First-principles data

Within LDA, a neutral H interstitial in β′-MoO3 [P21/c] (32-atom cell) (remark: doubtful) is found to have a calculated largest spacing between adjacent energy levels near the Fermi level of 0.884 eV. In experiments on undoped MoO3 (orthorhombic alpha-MoO3, Pnma), the band gap is 3.2 eV.
Within PBE, hexagonal BaSrTe6Ti2 [P-6m2, no. 187] is found to have a DOS within ~0.4 eV of E_F of 0.509 states/eV per atom and a highest Γ-point phonon frequency of the simulation cell of 259.4 cm-1.
Within PBE+D3(BJ), a Sb dopant on a S site (SbS) (site 1 of 3) in trigonal S3SeZr2 [P3m1, no. 156] (1 in every 12 substituted) is found to have an a of 3.651 Å, a lattice constant c of 11.66 Å, a ⟨d_NN⟩ (dopant site, 3-fold coordination) of 2.923 Å and a relative variation of the volume per atom of 0.596 %.
Within PBEsol, orthorhombic C2GeSi3(100) [Imm2, no. 44] (film 4.8 angstroms in thickness) is found to have a DOS within ~0.2 eV of E_F of 0.501 states/eV per atom.
An In dopant on a Si site (InSi) (site 2 of 2) in tetragonal LaNbO8Si2 [I-4m2, no. 119] (1 in every 6 substituted) was studied in PBE (remark: doubtful), where its total spin magnetic moment of the cell equals 0.333 μ_B and its max. atomic spin moment m_s equals 0.108 μ_B.
Within PBE0, rock-salt potassium fluoride is found to have a calculated E_g of 9.0 eV. In the lab, KF (Fm-3m) shows a band gap of 10.8 eV.
orthorhombic Al3In2P5 [Imm2, no. 44] was studied in PBEsol, where its CBM effective mass equals 0.33 m0.
A freestanding sheet of α-germanium(II) selenide (3 ML) was studied in optB88-vdW, where its ionization potential (IP) equals 4.7 eV. When GeSe (orthorhombic (GeS-type, Pnma)) is measured, the ionisation energy is 5.47 eV (photoemission).
Within PBEsol, an O dopant on a C site (OC) in rhombohedral CNTi2 [R-3m, no. 166] (1 in every 7 substituted) is found to have an a of 3.001 Å, a lattice constant c of 14.72 Å, a ⟨d_NN⟩ (dopant site, 6-fold coordination) of 2.189 Å and a relative variation of the volume per atom of -0.193 %.
Within PBE, orthorhombic titanium monosilicide (TiSi) [Cmmm, no. 65] is found to have a cell volume per atom of 15 Å3/atom.
Within LDA, Y2ScAlO6 [R3] is found to have a cell volume per atom of 12 Å3/atom.
Within PBE, O substituting for N (site 4 of 6) in Al3InB2N6 [P1] (5.56% O) is found to have a calculated largest spacing between adjacent energy levels near the Fermi level of 2.413 eV and a calculated occupied-unoccupied gap of 0.000 eV.
Within LDA, orthorhombic Si2TiZr(100) [Pmn2_1, no. 31] (film 7.4 angstroms in thickness) is found to have an electron work function of 4.0 eV.
A neutral H interstitial in K6Si2O7 [P21/c] (30-atom cell) was studied in HSE06 (remark: doubtful), where its total spin magnetic moment of the cell equals 0.000 μ_B and its max. atomic spin moment m_s equals 0.000 μ_B.
The (11-20) surface of Ca2N [R-3m] (3.6 Å film) was studied in PBEsol, where its DOS within ~0.2 eV of E_F equals 0.392 states/eV per atom.
anatase-type zirconium oxide(110) (film 5.7 angstroms in thickness) was studied in PBEsol, where its average nearest-neighbour interatomic distance equals 1.961 Å, its extent of the slab's atomic coordinates along the surface normal equals 4.595 Å and its minimum atomic pair distance r_min equals 1.939 Å.
Within PBE, corundum-type indium sesquioxide(0001) (film 4.9 angstroms in thickness) is found to have an average nearest-neighbour interatomic distance of 2.045 Å, an extent of the slab's atomic coordinates along the surface normal of 3.178 Å and a minimum atomic pair distance r_min of 2.011 Å.
Within MEAM (force field), B19 PtTi(100) [Pmma, no. 51] (film 9.1 angstroms in thickness) is found to have a surface energy of 2.5 J m-2.
tetragonal N2ScY(110) [P4/mmm, no. 123] (film 7.1 angstroms in thickness) was studied in LDA, where its ionization potential (IP) equals 3.5 eV.
A neutral Nb vacancy (VNb) (site 2 of 2) in rhombohedral C4Nb3Zr [R-3m, no. 166] (32-atom simulation cell, with respect to the elemental phases) was studied in PBEsol, where its ΔE_f equals 5.4 eV.
Within LDA, orthorhombic Al2As3Ga(100) [Imm2, no. 44] (film 8.1 angstroms in thickness) (remark: doubtful: it includes the strain energy of another functional's geometry) is found to have a surface energy of 0.9 J m-2.
rock-salt titanium(III) nitride(001) [Fm-3m, no. 225] (film 8.4 angstroms in thickness) was studied in r2SCAN, where its DOS within ~0.2 eV of E_F equals 0.532 states/eV per atom.
Within r²SCANh, triclinic Al4GaInO12Sc2 [P-1, no. 2] is found to have a calculated E_g of 3.6 eV.
rhombohedral Ag2O6SiTe [R3, no. 146] was studied in HSE06@PBE, where its calculated occupied-unoccupied gap equals 2.231 eV.
The (100) surface of WMoIn2As2 [C2/m] (4.7 Å film) was studied in PBE (remark: doubtful: it includes the strain energy of another functional's geometry), where its surface energy equals 0.6 J m-2.
Within PBE, rhombohedral GaInS3(10-10) [R32, no. 155] (film 3.7 angstroms in thickness) is found to have an ionization potential (IP) of 6.3 eV.
monoclinic AlGaIn2O6 [Cm, no. 8] was studied in PBEsol, where its calculated density equals 5.789 g/cm³, its average nearest-neighbour interatomic distance equals 1.873 Å, its a equals 12.93 Å, its b equals 3.202 Å, its lattice constant c equals 5.972 Å and its lattice parameter β (conventional cell) equals 101.4 deg.
Within rSCAN, hcp elemental magnesium(0001) [P6_3/mmc, no. 194] (film 10.3 angstroms in thickness) (remark: doubtful: the k-mesh, or the interpolation on it, may be too coarse) is found to have a DOS within ~0.2 eV of E_F of 0.395 states/eV per atom.
The (10-10) face of hexagonal manganese monoantimonide (MnSb) [P6_3/mmc, no. 194] (film 6.9 angstroms in thickness) was studied in PBEsol, where its surface energy equals 1.0 J m-2.
Within PBEsol, a neutral O vacancy (VO) (next to 1 Hf and 1 Zr) in tetragonal HfO8Zr3 [I-42m, no. 121] (24-atom simulation cell, with respect to the elemental phases) is found to have a ΔE_f of 6.1 eV.
The (110) surface of IrCoAl2 [Fm-3m] (8.3 Å film) was studied in RPBE, where its electron work function equals 4.7 eV.
orthorhombic MoO4W(100) [Cmmm, no. 65] (film 7.0 angstroms in thickness) was studied in PBEsol, where its DOS within ~0.2 eV of E_F equals 0.476 states/eV per atom.